DFT results

Fe8Ir (100) surface in I4/mmm, 8.5 Å thick by PBEsol -> total magnetic moment per atom 2.34 μB per atom
Zr5FeSb3 in P63/mcm, substitutional manganese impurity at the iron site (MnFe), 1 out of 4 by PBEsol -> cell parameter a 8.551 Å, unit-cell parameter c 5.721 Å, doped-site bond distance d_avg, averaged over the 8 nearest neighbours 2.659 Å, change in average atomic volume 0.118 %
TmAu2 in I4/mmm by TASK -> average DOS within approximately ±0.2 eV of the Fermi level 1.802 states/eV per atom, avg. Fermi velocity vF 1.396 10⁵ m/s, spin polarization P close to the Fermi level -83.18 %, max. atomic spin moment ms 1.553 μB
TaNbWSi6 in Fmm2, (110) surface, 8.0 Å film by r2SCAN+D3(BJ)-ATM -> surface energy σ 2.66 J/m2
La3UAs4 in Pm-3m by r²SCAN -> volume per atom 28.9 Å^3/atom
InGa2 in Fd-3m, substitutional tin impurity at the gallium site (SnGa), 1 out of 16 by HSE12s (remark: doubtful) -> average DOS within approximately ±0.4 eV of the Fermi level 0.406 states/eV per atom
iridium monosilicide (100) surface in P21/c, 4.2 Å thick by optPBE-vdW -> work function Φ 5.28 eV [expt.: IrSi (Pnma): work function 5.08 eV (photoemission in UHV)]
Zn7Ga3 in P-1, neutral antisite gallium on the zinc sublattice (GaZn) (site 3 of 4), Zn-rich case, periodic cell with 30 atoms by PBEsol -> formation energy 0.01 eV
Ta2WMn in Fm-3m, (110) surface, 8.8 Å film by HSE06 (remark: doubtful: it includes the strain energy of another functional's geometry) -> surface energy σ 2.26 J/m2
IrPTe in Pca21 by B3PW91 -> calculated widest gap in the density of states around EF 1.832 eV, calculated gap between the highest occupied and lowest unoccupied levels 1.832 eV
Nb2MoSe4Te2 in P3m1, substitutional tantalum impurity at the niobium site (TaNb) (site 2 of 2), x_Ta = 25% by rVV10 -> cell parameter a 3.532 Å, unit-cell parameter c 20.62 Å, doped-site bond distance d_avg, averaged over the 6 nearest neighbours 2.643 Å, change in average atomic volume -0.059 %
ZrNb4Mn5 (110) surface in P4/mmm, 6.5 Å thick by HSE06 -> average DOS within approximately ±0.2 eV of the Fermi level 0.479 states/eV per atom, spin polarization P close to the Fermi level -16.85 %, max. atomic spin moment ms 3.481 μB
Zn3Ga2Si3N8 in Cmm2, neutral Zn-on-Ga antisite (next to 2 N), 32-atom cell by HSE06 (remark: doubtful) -> calculated widest gap in the density of states around EF 1.036 eV, total spin magnetic moment of the cell 0.500 μB, max. atomic spin moment ms 0.217 μB
CrRu2 in C2/m by PET-OMat-S (machine-learned potential) -> volume per atom 13.1 Å^3/atom
Y2SiGe2 in C2/m by PBEsol -> average DOS within approximately ±0.4 eV of the Fermi level 0.325 states/eV per atom, formation energy referenced to the Immm phases of Y2Ge3 and Y2Si3 15.40 meV/atom
Y2IrNi3As4 in P-4m2, Si substituting for As (site 1 of 3), 1 in 16 by r²SCAN -> average DOS within approximately ±0.4 eV of the Fermi level 0.479 states/eV per atom
B1 cadmium sulfide, substitutional germanium impurity at the cadmium site (GeCd), 1 out of 27 by r²SCAN -> cell parameter a 5.451 Å, doped-site bond distance d_avg, averaged over the 6 nearest neighbours 2.699 Å, change in average atomic volume -0.179 %
manganese disulfide in Pm, neutral interstitial hydrogen atom (H_{i}), cell size N_atoms = 24 by rVV10 -> average DOS within approximately ±0.4 eV of the Fermi level 0.330 states/eV per atom, spin polarization P close to the Fermi level 9.08 %, total spin magnetic moment of the cell 0.735 μB, max. atomic spin moment ms 2.539 μB
SrAu2AgGe, (010) film, about 9 Å thick ({100} on the underlying tetragonal axes), with Pb for the outermost Ge by PBEsol -> work function Φ 3.55 eV
CoCu2Al2 in I4mm by PBEsol -> average DOS within approximately ±0.2 eV of the Fermi level 0.436 states/eV per atom, spin polarization P close to the Fermi level 10.88 %, max. atomic spin moment ms 0.382 μB
Zr2PS2 in R-3m, substitutional carbon impurity at the sulfur site (CS), 1 out of 14 by rVV10 -> energy of substitution 3.52 eV
ceria, (111)-cut slab, roughly 9 angstroms thick by HSE06 -> calculated band gap Eg 3.57 eV
rutile NiF2 in P42/mnm, Sb substituting for Ni, 1 in 8 by r²SCAN (remark: doubtful: the moment doesn't fit the electron count, so bands are partly filled on this k-mesh) -> total spin magnetic moment of the cell 1.899 μB, max. atomic spin moment ms 1.691 μB
TiNbRu6 in P4/mmm by r²SCAN -> average DOS within approximately ±0.4 eV of the Fermi level 1.126 states/eV per atom